DFT results

GaAl2Sb3 (P3m1), +1.6% biaxial strain in the (10-10) plane | PBE+SOC | volume: 30.8 Å³ per atom
Gd₃WO₆Cl₃ (P6₃/m, hexagonal) | PBE+U | volume: 15.2 Å³ per atom
zinc-blende CdS (F-43m, cubic) | r²SCAN | volume: 25.3 Å³ per atom [observed: volume 24.81 Å³/atom (diffraction)]
Cr₂Te₃ (R-3, rhombohedral), -0.5% equibiaxial strain in (11-20) | MACE-MPA-0 (machine-learned potential) | volume: 25.6 Å³ per atom [observed: unstrained Cr2Te3 (P-31c): volume 24.27 Å³/atom (diffraction)]
CdI2-type SnSe₂, -1.5% uniaxial strain parallel to [1-100] | revPBE+D3(BJ) | volume: 24.7 Å³ per atom [observed: unstrained SnSe2 (P-3m1): volume 25.73 Å³/atom (diffraction)]
bcc Ta, at p = 4 GPa | PET-MAD-S 1.6 (machine-learned potential) | volume: 17.6 Å³ per atom [observed: Ta (Im-3m) at ambient pressure: volume 18.06 Å³/atom (diffraction)]
TaNbAsP (Imm2), -0.5% biaxial strain in the (100) plane | DFT-LDA | volume: 16.0 Å³ per atom
GaVC₂ (P6₃mc, hexagonal) | GGA-PBEsol (remark: doubtful) | volume: 11.9 Å³ per atom
In₂GaAlSe₆ (P-6m2, hexagonal), at p = 1.5 GPa | PET-MAD-S 1.6+D3(BJ) (machine-learned potential) | volume: 23.7 Å³ per atom
WMoTe₄ (P-6m2, hexagonal) | DFT-LDA | volume: 23.8 Å³ per atom
TiTaN2 (P3m1) | r²SCAN | volume: 12.5 Å³ per atom
Mg6S5Se (P3m1) | MACE-MPA-0 (machine-learned potential) | volume: 23.9 Å³ per atom
LaBi₂ (Cmce, orthorhombic) | MACE-MPA-0 (machine-learned potential) | volume: 33.6 Å³ per atom
Ta3NbV2N6 (P321), -0.8% biaxial strain in the (0001) plane | PET-OMat-S (machine-learned potential) | volume: 10.7 Å³ per atom
NiSn₃P₄ (I-42m, tetragonal) | MACE-MPA-0 (machine-learned potential) | volume: 22.9 Å³ per atom
Ta₅CO₄ (R-3m, rhombohedral), at p = 3 GPa | SevenNet-0 (machine-learned potential) | volume: 11.4 Å³ per atom